Simulation summary

- Mg1 O6 Zn5 (P3m1), under biaxial strain of +2% in the (0001) plane: PET-OMAD-S (machine-learned potential) energy difference ΔE with respect to the unstrained lattice 6.089 meV per atom, average in-plane stress (σ_xx + σ_yy)/2 (tensile > 0) 3.997 GPa
- MgZnO2 (Pmn21): HSE06@PBE calculated E_g (direct) 3.415 eV; vs measured: MgZnO2 (alloy, P63mc): band gap 4.5 eV (film)
- In1 N2 Sc1 (P4/mmm): SevenNet-l3i5 (machine-learned potential) elastic modulus C44 92.91 GPa
- PbSrNF (R3m), on the lattice of BaSrNF: PBEsol average electron effective mass 0.32 mₑ
- Al4 S1 Se2 Te1 (R3m): PET-OMat-S+D3(BJ) (machine-learned potential) lowest Γ-point phonon frequency excluding acoustic modes (imaginary reported as negative) 22.31 cm-1
- θ-TaN (P6̄m2), under biaxial strain of -2.4% in the (0001) plane: PBE D(E_F) 0.030 states/eV per atom, energy difference ΔE with respect to the unstrained lattice 33.16 meV per atom, average in-plane stress (σ_xx + σ_yy)/2 (tensile > 0) -20.94 GPa
- O6 Pr2 Ti1 Zn1 (Fm3̄m): PET-OMat-S (machine-learned potential) cell volume per atom 12 Å^3/atom
- Hf3 Se8 Zr1 (P4̄2m): r2SCAN average electron effective mass 0.50 mₑ
- wurtzite InP: CHGNet 0.3.0 (machine-learned potential) modulus of rigidity (Hill average) 11.61 GPa, Hill-averaged Young's modulus 31.73 GPa, elastic modulus C11 54.34 GPa, elastic modulus C12 35.76 GPa, elastic modulus C13 30.34 GPa, elastic modulus C33 57.03 GPa; vs measured: InP (F-43m): shear modulus 34.3 GPa (isotropic average of measured elastic constants), Young's modulus 86 GPa
- Bi2 Ge1 Sb2 Te7 (P3̄m1): rev-vdW-DF2 lattice parameter a 4.347 angstrom, unit-cell edge length c 23.76 angstrom, D_calc 6.948 g/cm3, mean NN distance 3.060 angstrom, min. Bi–1NN distance 3.075 angstrom, largest Bi–ligand distance in the first coordination shell 3.255 angstrom
- Cd5 Hg1 S6 (Cm), under biaxial strain of +0.5% in the (001) plane: PBEsol lattice parameter a 21.56 angstrom, b 4.155 angstrom, unit-cell edge length c 7.126 angstrom, D_calc 5.274 g/cm3, mean NN distance 2.531 angstrom, min. Cd–1NN distance 2.529 angstrom
- Na2 Nb1 O6 Ta1 (R3̄), -3% axial strain in the [0001] direction: LDA average electron effective mass 0.48 mₑ
- Bi1 Li2 Nb1 O6 (R3): MACE-MPA-0 (machine-learned potential) modulus of rigidity (Hill average) 29.34 GPa, Hill-averaged Young's modulus 77.86 GPa, elastic modulus C11 158.3 GPa, elastic modulus C12 75.31 GPa, elastic modulus C13 26.52 GPa, elastic modulus C33 121.5 GPa
- Ga5AlP6 (P3m1), -0.5% biaxial strain in the (0001) plane: PBE cell volume per atom 21 Å^3/atom
- Ga1 Sb1: mBJ hole eff. mass (directional harmonic avg.) 0.076 mₑ; vs measured: hole mass 0.4 m_e (298 K)
- Mo1 S2, sheet, under an in-plane biaxial strain of +1%: LAK VBM depth below vacuum 6.1 eV
- Mo1 Nb3 S8 (Pmm2), +1% axial strain in the [001] direction: rev-vdW-DF2 lattice parameter a 3.279 angstrom, b 12.13 angstrom, unit-cell edge length c 5.760 angstrom, D_calc 4.574 g/cm3, mean NN distance 2.452 angstrom, min. Nb–1NN distance 2.459 angstrom
- B4 Co1 Pt3 (Pm): PBEsol average distance from the Pt site to its 7 nearest neighbors 2.388 angstrom
- C1 O6 Si2 (C2), under biaxial strain of -1.5% in the (001) plane: LDA cell volume per atom 10 Å^3/atom
- N7 Ti6 Zr1 (C2/m), biaxially strained by +1.6% in the (001) plane, cell otherwise fixed: GFN1-xTB (tight binding) energy difference ΔE with respect to the unstrained lattice 9.158 meV per atom, average in-plane stress (σ_xx + σ_yy)/2 (tensile > 0) 7.990 GPa
- HfTiCoSi2 (I-4m2): PET-OMat-S (machine-learned potential) elastic modulus C44 48.14 GPa, Poisson's ratio ν_H in the Hill approximation 0.357, polycrystalline longitudinal sound velocity 5.478 km/s, transverse acoustic velocity v_T in polycrystalline form 2.580 km/s, Θ_D (elastic) 349.8 K
- GeSiO4 (Cmmm), +3% uniaxial strain along [100]: r2SCAN calculated E_g (direct) 3.815 eV
- Al7 As2 N2 P3 (Imm2), +3% axial strain in the [001] direction: PBEsol cell volume per atom 18 Å^3/atom
- In1 Sn3 (Pm3̄m): PBEsol D_calc 7.433 g/cm3, mean NN distance 3.338 angstrom, lattice parameter a 4.721 angstrom, average distance from the Sn site to its 12 nearest neighbors 3.338 angstrom